Calculated properties

Ag1 Al2 Si1 Sr1 (010) (space group Imm2, #44), 10.9 Å film by PET-MAD-S 1.6 (machine-learned potential) -> surface energy 0.97 J/m²
Mg5 O6 V1 (010) (space group C2/m, #12), 4.5 Å film by LDA+U+SOC (remark: doubtful) -> work function 3.13 eV
S3 Sb4 Te3 (space group P2/m, #10), sheet, 2 layers by vdW-DF-cx (remark: doubtful: the cells may differ in a second way, such as a distortion that only some of them made, so their differences needn't come from the stated change) -> electron affinity 4.96 eV
plutonium disilicide (PuSi<sub>2</sub>) (space group P6/mmm, #191), neutral plutonium vacancy, 36-atom cell, Pu-rich by DFT-LDA (remark: not the ground state) -> defect formation energy 3.50 eV
Co1 Nb1 Ru1, (11-20) film, about 8 Å thick, with Cu for the outermost Co by GGA-PBEsol -> density of states within about 0.2 eV of the Fermi level 0.867 states/eV per atom
LaAgZn2 (space group Fm-3m), neutral La vacancy, 32-atom cell, from the pure elements by AM05 (remark: doubtful: it includes the strain energy of another functional's geometry) -> defect formation energy 1.36 eV
Bi1 Cs2 Li1 (space group Cmcm, #63), neutral bismuth vacancy, 32-atom cell, from the pure elements by GGA-PBEsol -> defect formation energy 2.66 eV
CrB-type niobium monoboride (space group Cmcm, #63), platinum replacing niobium, 1 in 14 by GGA-PBEsol -> substitution energy 2.26 eV
Co8 Fe4 Ge3 Si1 (space group Pm-3m, #221) by PET-OMat-S (machine-learned potential) -> energy of formation -0.22 eV per atom
scheelite-type scandium orthovanadate, sodium replacing scandium, 1 in 4 by r2SCAN meta-GGA -> computed widest gap near the Fermi level 1.820 eV, computed gap between filled and empty levels 0.314 eV [experiment: undoped ScVO4 (I41/amd): optical gap = 3.49 eV (77 K, lowest band of the luminescence excitation spectrum)]
Al1 Sc1 Zr1 (space group I4mm, #107) by GGA-PBEsol (remark: without LO-TO splitting) -> top optical phonon 287 cm⁻¹
La3Y2GaSe4 (space group Cm) by r2SCAN meta-GGA (remark: doubtful: it includes the strain energy of another functional's geometry) -> energy of formation -1.90 eV per atom
As1 Rh1 Sr1 (space group P6<sub>3</sub>/mmc, #194), barium replacing strontium, 1 in 8 by HSE06 hybrid DFT -> density of states within about 0.4 eV of the Fermi level 0.682 states/eV per atom
BaScAuTe3 (space group Cmcm) by r2SCAN0 -> computed band gap 1.76 eV
HfTa2Nb5N8 (space group P1), neutral N vacancy (site 2 of 8), 32-atom cell, from the pure elements by r2SCAN+SOC (remark: doubtful: it includes the strain energy of another functional's geometry) -> defect formation energy 3.00 eV
Ag1 Al1 Se2 Si1 Te2 (space group C2, #5) by HSE06 hybrid DFT -> computed band gap 2.58 eV